{"compound": "pyrochlore-type lead titanate", "method": "r²SCAN+U", "atomic volume [Å³ per atom]": 13.5, "observed": "PbTiO3 (P4mm): volume = 12.62 Å³/atom (298 K, diffraction)"}